RuCoFeGe [No. 216], superlattice with a 1 + 1 repeat / TM / total magnetic moment per atom: 1.22 Bohr magnetons per atom; vs expt.: RuCoFeGe (F-43m): saturation moment per atom 1.25 μB (5 K, isothermal magnetisation)
CoPt2W [No. 40] / optPBE-vdW / total magnetic moment per atom: 0.17 Bohr magnetons per atom
MnMgSe2 [No. 129], superlattice with a 4 + 4 repeat / PBEsol+SOC (remark: not the ground state) / total magnetic moment per atom: 1.21 Bohr magnetons per atom
Co2WRu [No. 25], superlattice with a 1 + 1 repeat / PBEsol / total magnetic moment per atom: 0.04 Bohr magnetons per atom
Ga2Al2Co3Mn [No. 99], superlattice with a 2 + 2 repeat / MS2 / total magnetic moment per atom: 0.37 Bohr magnetons per atom
MnVFeSi [I-4m2], 3 + 3 superlattice / PBEsol (remark: doubtful) / total magnetic moment per atom: 0.56 Bohr magnetons per atom
Heusler AlFe2Ti / PBEsol / total magnetic moment per atom: 0.23 Bohr magnetons per atom; vs expt.: AlFe2Ti (phase not stated): saturation moment per atom 0.0275 μB (4.2 K)
GaInZnCu4Mn [No. 123], superlattice with a 1 + 1 repeat / PBEsol / total magnetic moment per atom: 0.42 Bohr magnetons per atom
InCuYTbC [No. 25], superlattice with a 2 + 2 repeat / PBEsol / total magnetic moment per atom: 1.22 Bohr magnetons per atom
GaNiPdPt [No. 47] / OFR2 / total magnetic moment per atom: 0.18 Bohr magnetons per atom
PdPtFe2SiGe [No. 99], superlattice with a 2 + 2 repeat / PBEsol / total magnetic moment per atom: 0.61 Bohr magnetons per atom
Al4Pt3Ni3Co2 [No. 6], superlattice with a 1 + 1 repeat / r2SCAN / total magnetic moment per atom: 0.32 Bohr magnetons per atom
UAsS [No. 129] / r2SCAN / total magnetic moment per atom: 0.90 Bohr magnetons per atom; vs expt.: saturation moment per atom 0.39 μB (4.2 K, spontaneous moment from easy-axis magnetisation)
ZrHfCrSe [Pmma], 2 + 2 superlattice / HSE06 / total magnetic moment per atom: 0.82 Bohr magnetons per atom
MnAsTe2 [No. 166], superlattice with a 1 + 1 repeat / WC / total magnetic moment per atom: 1.08 Bohr magnetons per atom
Pt6CoFe [No. 225], superlattice with a 1 + 1 repeat / r2SCAN / total magnetic moment per atom: 0.93 Bohr magnetons per atom
Ti4CrMoCo2 [P4/mmm], 1 + 1 superlattice / MVS / total magnetic moment per atom: 0.32 Bohr magnetons per atom
MoWCoNi [P4/mmm], 2 + 2 superlattice / LDA / total magnetic moment per atom: 0.00 Bohr magnetons per atom
NiPtCo4 [No. 191] / PBEsol / total magnetic moment per atom: 1.32 Bohr magnetons per atom
L12 MnNi3 / HSE06 / total magnetic moment per atom: 1.44 Bohr magnetons per atom; vs expt.: saturation moment per atom 1.02 μB (atomically ordered)
NiCo [No. 129], superlattice with a 4 + 4 repeat / LDA / total magnetic moment per atom: 1.06 Bohr magnetons per atom; vs expt.: Co0.5Ni0.5 (alloy, fcc, Fm-3m): saturation moment per atom 1.173 μB (298 K)
Co2Ir3Zn3 [No. 47], superlattice with a 1 + 1 repeat / r2SCAN / total magnetic moment per atom: 0.68 Bohr magnetons per atom
AlB2-type chromium diboride / HSE06 / total magnetic moment per atom: 0.71 Bohr magnetons per atom
chromium sulfide chloride, sheet, bilayer, one layer rotated by 180°, Cl directly above Cl / r2SCAN+rVV10 / total magnetic moment per atom: 1.00 Bohr magnetons per atom